Calculated properties

Crystal	Symmetry	Case	Functional	Remark	Calculated VBM–CBM gap [eV]	expt.
Cl5Pb2Rb	P21/c	-	HSE06, corrected for spin-orbit coupling	-	4.05	band gap = 4.83 eV (monoclinic)
cubic Cl3CsSn	Pm-3m	on the r2SCAN+rVV10 structure	PBEsol with ACBN0's U's	-	1.21	band gap = 2.83 eV (cubic perovskite, powder, 300 K, UV-visible diffuse reflectance)
CsErTe3Zn	Cmcm	-	HSE06+D3	4f levels left out	1.95	band gap = 2.12 eV (orthorhombic, approximate)
CsLiO4S	Pnma	-	rVV10	-	5.10	-
jadarite B3HLiNaO8Si	-	-	HSE06	-	7.12	-
monoclinic Cu2GeS3	-	on the r2SCAN structure	HISS	-	1.67	band gap = 1.59 eV (exciton photoluminescence)
rock-salt AgBr	Fm-3m	-	HSE06	-	2.04	band gap = 2.7 eV (rock-salt)
monoclinic GeP	-	-	r²SCANh	-	1.62	band gap = 0.9 eV
rutile SnO2	P42/mnm	-	optB88-vdW	-	0.77	band gap = 3.5 eV (n-type electrode)
antifluorite K2Se	-	on the r2SCAN+rVV10 structure	B3LYP	-	3.42	-
rutile-type H2Mg	-	on the r2SCAN structure	DD-RSH-CAM	-	6.11	-
Li2O3Si	Cmc21	on the r2SCAN structure	evGW0	-	9.37	-
LBO (B3LiO5)	-	-	HSEsol	-	8.29	band gap = 7.75 eV (298 K, direct)
CaO4W	I41/a	on the r2SCAN structure	r²SCANh	-	5.46	-
diaspore (AlHO2)	Pnma	-	PBE0	-	8.41	-
BaO8SeV2	Pnma	on the r2SCAN structure	r²SCANh	-	2.93	band gap = 2.13 eV (powder, UV-vis diffuse reflectance)
Co3S4	Fd-3m	-	vdW-DF2	-	0.18	-
diamond cubic Si	-	-	BLYP	-	0.88	band gap = 1.1 eV (diamond cubic)
BaCu2GeS4	P3121	on the r2SCAN structure	an optimally tuned hybrid with spin-orbit coupling	-	2.67	band gap = 2.47 eV (powder)
rock-salt BaO	-	-	vdW-DF2	-	2.27	band gap = 4.2 eV (single crystal)
TiOBr	Pmmn	on the r2SCAN+U+rVV10 structure	HISS	-	3.55	band gap = 2.0 eV (single crystal, transmittance edge)
layered LiVO2	R-3m	-	r²SCANh	-	1.70	-
chalcopyrite AgGaSe2	-	on the r2SCAN structure	HSE06	-	1.38	band gap = 1.8 eV (chalcopyrite, 298 K)
zinc-blende InP	F-43m	-	HSE06	-	1.37	band gap = 1.3 eV (p-type)
BiTeCl	P63mc	-	revTPSS	-	1.70	band gap = 0.77 eV (an absorption edge that doping may raise slightly, at 5 K, by infrared transmission, on thin flakes)
bixbyite Gd2O3	-	on the r2SCAN structure	B3LYP	-	5.52	band gap = 5.6 eV
alpha-Dy2S3	-	-	r²SCANh	4f levels left out	1.55	band gap = 1.77 eV (orthorhombic)
hexagonal La2O2S	P-3m1	on the r2SCAN structure	HSE06	-	4.11	-
double perovskite Ba2EuO6Sb	-	-	r2SCAN	-	0.43	-
RTA (AsO5RbTi)	-	-	revPBE	-	3.17	-
orthorhombic O3SrZr	Pnma	on the r2SCAN structure	G0W0@r²SCAN	-	5.89	-
BBe2HO4	Pbca	-	B3LYP	-	7.90	-